Calculated properties

## HfVZn (P4/nmm)
GGA-PBEsol results
remark: doubtful: the cell is unstable against strain in DFT
elastic stiffness coefficient c11: 145.6 GPa
elastic stiffness coefficient c12: 166.5 GPa
elastic stiffness coefficient c13: 104.2 GPa
elastic stiffness coefficient c33: 245.3 GPa
elastic stiffness coefficient c44: 69.22 GPa

## NiPt (R-3m), +2.25% (10-10) biaxial strain, out-of-plane dimension fixed
GGA-PBEsol results
density of states N(E) averaged over approximately E_F ± 0.2 eV: 1.539 states/eV per atom
mean magnitude of the group velocity on the Fermi surface: 3.219 10⁵ m/s
spin polarisation of the electronic states near the Fermi level: -67.72 %
largest local magnetic moment (spin contribution): 0.796 Bohr magnetons
strain energy E_s: 22.12 meV atom⁻¹
average in-plane stress (tensile positive): 11.27 GPa
measured: unstrained Ni0.5Pt0.5 (alloy, Fm-3m): ordered moment 0.28 μB (for Ni, magnetic diffuse neutron scattering)

## Ti4Pd (I4/mmm)
GGA-PBEsol results
c-axis resistivity–mean free path product: 14.04 10⁻¹⁶ Ω m²

## LiAgIn2Se3S (P1)
r²SCAN results
atomic volume: 26.3 Å³ per atom

## AgAlS2 (Pna21), at 4 GPa
PET-MAD-S 1.6 (machine-learned potential) results
atomic volume: 20.2 Å³ per atom
measured: AgAlS2 (P3m1) at ambient pressure: volume 18.14 Å³/atom (diffraction)

## SrRhO6I (P312)
HSE results
atomic volume: 13.9 Å³ per atom

## CuTi2As3 (P-4m2)
OFR2 results
density of states N(E) averaged over approximately E_F ± 0.2 eV: 0.530 states/eV per atom

## Ir2RhAl3 (Cmmm), +2% biaxial strain in the (001) plane, other dimensions held
MACE-MPA-0 (machine-learned potential) results
lowest optical phonon frequency at Γ (imaginary shown as negative): 88.07 1/cm